Computed values

Within vdW-DF-C09, rhombohedral elemental antimony (#166) is found to have a volume per atom of 30.9 Å³ per atom. In the lab, it shows a volume of 30.21 Å³/atom (299 K, diffraction).